Calculated properties

Within rigid-ion Morse (force field), the barium titanium tin oxide Ba₃Ti₂SnO₉ [Cmmm] (under 5 GPa pressure) is found to have an atomic volume of 12.8 Å3/atom.

Within r²SCAN, the hafnium zirconium nitride HfZrN [Cmmm] is found to have an atomic volume of 15.8 Å3/atom.

Sr2HfSnO6 [P4/mmm] was studied in PBE, where its atomic volume equals 14.0 Å3/atom.

the titanium niobium vanadium sulfide Ti₂NbVS₈ [Pmmm] was studied in LDA, where its atomic volume equals 18.4 Å3/atom.

Within PW91, TaMnCoAl intermetallic [F4̄3m] is found to have an atomic volume of 13.1 Å3/atom.

Within SevenNet-l3i5 (machine-learned potential), Cu3N [P6322] is found to have an atomic volume of 11.2 Å3/atom. In the lab, Cu3N (Pm-3m) shows a volume of 13.87 Å³/atom (diffraction).

312 MAX phase Ti₃C₂Ge was studied in PBEsol, where its atomic volume equals 12.0 Å3/atom.

the lithium silver germanide LiAg₂Ge [Fm3̄m] was studied in SevenNet-l3i5 (machine-learned potential), where its atomic volume equals 16.7 Å3/atom. In the lab, LiAg2Ge (Fm-3m) shows a volume of 15.82 Å³/atom (diffraction).

Within PBEsol, the cesium palladium fluoride Cs₂PdF₆ [Fm3̄m] is found to have an atomic volume of 19.8 Å3/atom. Experiment gives it a volume of 20.25 Å³/atom (diffraction).

the magnesium sulfide MgS [P6₃mc] was studied in rSCAN, where its atomic volume equals 22.5 Å3/atom. Measurements on MgS (Fm-3m) find a volume of 17.61 Å³/atom (diffraction).

Within PET-OMat-S (machine-learned potential), spinel Na₂MoO₄ (ε_[001] = -1%, uniaxial) is found to have an atomic volume of 13.9 Å3/atom. In the lab, unstrained Na2MoO4 (Fd-3m) shows a volume of 13.50 Å³/atom (298 K, diffraction).

Within LDA, C54 TiSi2 [Fddd] (+1% uniaxial strain along [010]) is found to have an atomic volume of 13.7 Å3/atom. Experiment gives unstrained TiSi2 (Fddd) a volume of 14.14 Å³/atom (diffraction).

Within PBE, the magnesium cadmium zinc oxide Mg₂CdZnO₄ [P4/mmm] is found to have an atomic volume of 11.1 Å3/atom.

Within PBEsol, NbSiC₂ [P3m1] is found to have an atomic volume of 12.1 Å3/atom.

CsCuCl3 [Pm-3m] was studied in SCAN, where its atomic volume equals 23.8 Å3/atom. Experimentally, CsCuCl3 (P6122) has a volume of 26.94 Å³/atom (diffraction).

the mercury zinc telluride HgZnTe₂ [R3m] (+3% (0001) biaxial strain) was studied in PBEsol, where its atomic volume equals 32.4 Å3/atom.